Simulation summary

Within rigid-ion Morse (force field), Mg4ZnO5 [R-3m] is found to have a lowest optical phonon at the zone centre (negative if imaginary) of 112.8 cm⁻¹. Within PBEsol, Zr4Nb2CN5 [Pm] (-2% biaxial strain in the (100) plane) is found to have a density of states within about 0.4 eV of the Fermi level of 0.331 states/eV per atom, an energy relative to the unstrained cell of 15.74 meV/atom and a mean in-plane stress, positive in tension of -10.95 GPa. Within PBEsol, GdAg$_{3}$B [Pm$\bar{3}$m] is found to have a volume of 17.6 Å³ per atom. Within PBEsol+D3(BJ), Rb$_{3}$Au$_{3}$Sb$_{2}$ [R$\bar{3}$m] (under uniaxial strain of -2.25% in the [0001] direction) is found to have a volume of 28.5 Å³ per atom. When unstrained Rb3Au3Sb2 (R-3m) is measured, the volume is 32.49 Å³/atom (diffraction). Within PBE+U, KMnZn$_{3}$F$_{9}$ [P$\bar{6}$c2] is found to have a lattice constant a of 7.167 Å and a lattice constant c of 11.68 Å. Within PBEsol, CrNbS$_{4}$ [Cmmm] is found to have an energy of formation of -0.76 eV per atom. Within PBEsol, a 2D sheet of magnesium oxide is found to have an electron affinity of 1.97 eV. Ba$_{2}$ZrTiO$_{6}$ [Pmm2] ((001) biaxial strain, ε = -2.25%) was studied in PBE, where its volume equals 14.1 Å³ per atom. PtCo3Si4 [P4mm] was studied in PET-OMat-S (machine-learned potential), where its lowest optical phonon at the zone centre (negative if imaginary) equals 87.49 cm⁻¹. Within PBE, SrAl$_{2}$HfO$_{6}$ [P4/mmm] is found to have a volume of 10.2 Å³ per atom. WMoS$_{2}$Se$_{2}$ [P$\bar{6}$m2] ((0001) biaxial strain, ε = +2%) was studied in B3PW91, where its computed band gap equals 0.99 eV. As measured, WMoS2Se2 (alloy, P63/mmc) has an optical gap of 1.74 eV (nanostructure, UV-Vis absorbance). Within Stillinger-Weber (force field), Hg$_{5}$Zn$_{3}$S$_{4}$Se$_{4}$ [Cm] (remark: without LO-TO splitting) is found to have a top optical phonon of 418 cm⁻¹. Within r²SCAN+rVV10, RuNiAl$_{3}$ [I4mm] is found to have a density of states within about 0.2 eV of the Fermi level of 0.302 states/eV per atom. Within PBEsol, K$_{4}$CdAs$_{2}$ [R$\bar{3}$m] (with the lattice vectors of K$_{4}$ZnAs$_{2}$) is found to have an elastic constant C33 of 42.53 GPa, an elastic constant C44 of 3.99 GPa, a Poisson's ratio (Hill average) of 0.332, a longitudinal speed of sound in a polycrystal of 3.262 km/s, a transverse speed of sound in a polycrystal of 1.635 km/s and an elastic Debye temperature of 165.9 K. MgZnSe$_{2}$ [P3m1] was studied in vdW-DF2, where its lowest optical phonon at the zone centre (negative if imaginary) equals 68.73 cm⁻¹. B6N5As [R32] (at 1.5 GPa) was studied in rev-vdW-DF2, where its volume equals 9.8 Å³ per atom.